DFT results

1. B1 niobium(IV) carbide, ε_biax = +1.6% in the (110) plane: MS-PBEl volume 11 Å³/atom; vs measured: unstrained NbC (Fm-3m): volume 11.16 Å³/atom (diffraction)
2. C5FeO5 (C2/c, no. 15), under 2 GPa pressure: DFT (LDA) theoretical band gap 3.5 eV
3. distrontium nitride (R-3m, no. 166), keeping the Ca2N lattice: optB88-vdW density of states within about 0.2 eV of the Fermi level 0.365 states/eV per atom, mean Fermi velocity 4.093 10⁵ m/s
4. intermetallic VMnFeAl (F-43m, no. 216): PBEsol+SOC density of states within about 0.2 eV of the Fermi level 0.722 states/eV per atom, largest spin moment on one atom 0.805 μB, largest orbital moment on one atom, in size 0.024 μB